Calculated properties

1. CsIF6 (space group No. 148): mBJ (remark: doubtful) mh* (harmonic average over directions) 8.059 m_0
2. Bi2GeO5 (space group No. 36), +0.75% biaxial strain in the (100) plane: vdW-DF-cx calculated minimum direct energy gap 2.545 eV; vs experimental value: Bi2GeO5 (orthorhombic, Cmc21): optical gap = 3.35 eV (powder, nanostructure, from absorption edge near 370 nm, nanosheet microflowers, UV-vis diffuse reflectance)
3. RaSrS2 (space group No. 166): PBEsol calculated bandgap energy 2.17 eV
4. KAgO2 (space group No. 12): PBEsol calculated bandgap energy 0.82 eV
5. Pt7Ag (space group No. 225): LDA (remark: doubtful) near-Fermi-level density of states (DOS, window half-width ≈ 0.2 eV) 1.362 states/eV per atom
6. CuGaSiSe4 (space group No. 82): TASK calculated minimum direct energy gap 2.423 eV
7. Rh3Ga (space group No. 69): r²SCAN near-Fermi-level density of states (DOS, window half-width ≈ 0.4 eV) 0.819 states/eV per atom, frequency of the highest optical mode at Γ in the computed cell 250.6 1/cm
8. Ca2SnGeSe4 (space group P2/m): GW (G0W0@HSE06) calculated bandgap energy 1.73 eV
9. AgGaSn2 (space group No. 123): SCAN+rVV10 volume 21.9 Å³ per atom
10. α-B (space group R-3m): HSE12s minimum optical phonon frequency ω_min at the Γ point (imaginary modes negative) 510.8 1/cm
11. CsRb2As (space group No. 225): PBEsol+D3(BJ) bulk elastic modulus 18 GPa
12. Be4CdS5 (space group No. 119): MN15-L (remark: doubtful) mh* (harmonic average over directions) 0.727 m_0
13. Cu2AlGaS2Se2 (space group No. 5): WC calculated bandgap energy 0.96 eV
14. Hf3InN (space group No. 63): TM near-Fermi-level density of states (DOS, window half-width ≈ 0.4 eV) 0.497 states/eV per atom
15. KBeP (space group No. 187): vdW-DF2 bulk elastic modulus 45 GPa
16. Ga4Al3N7 (space group R3m): r²SCAN Debye temperature from elastic constants 876.9 K
17. Sc3AlN4 (space group No. 221), at 4 GPa: HSE06 calculated bandgap energy 1.42 eV
18. HfTi2Rh2NiAl3 (space group No. 38): PBEsol near-Fermi-level density of states (DOS, window half-width ≈ 0.2 eV) 0.476 states/eV per atom, polycrystalline shear modulus in the Voigt-Reuss-Hill approximation 75.45 GPa, Hill-averaged Young's modulus 196.4 GPa, ν (Hill average) 0.301, longitudinal sound velocity vl (polycrystalline) 5.904 km/s, transverse acoustic velocity vT in polycrystalline form 3.147 km/s
19. TaNbAsP (space group No. 25), -2% biaxial strain in the (001) plane: HSE06 volume 16.1 Å³ per atom
20. NbWSiC3 (space group P3m1), +1.6% biaxial strain in the (10-10) plane: WC near-Fermi-level density of states (DOS, window half-width ≈ 0.2 eV) 0.455 states/eV per atom
21. Pt6MgAl (space group No. 225): PET-OMat-S (machine-learned potential) transverse acoustic velocity vT in polycrystalline form 2.023 km/s, Debye temperature from elastic constants 272.5 K
22. GaAlNAs (space group No. 9): PBEsol minimum optical phonon frequency ω_min at the Γ point (imaginary modes negative) 112.4 1/cm
23. zincblende MgTe: AFQMC volume 33.4 Å³ per atom; vs experimental value: MgTe (P63mc): volume = 32.42 Å³/atom (diffraction)
24. BaSeSO6 (space group No. 146), -0.8% biaxial strain in the (0001) plane: PET-OMAD-S+D3(BJ) (machine-learned potential) minimum optical phonon frequency ω_min at the Γ point (imaginary modes negative) 45.68 1/cm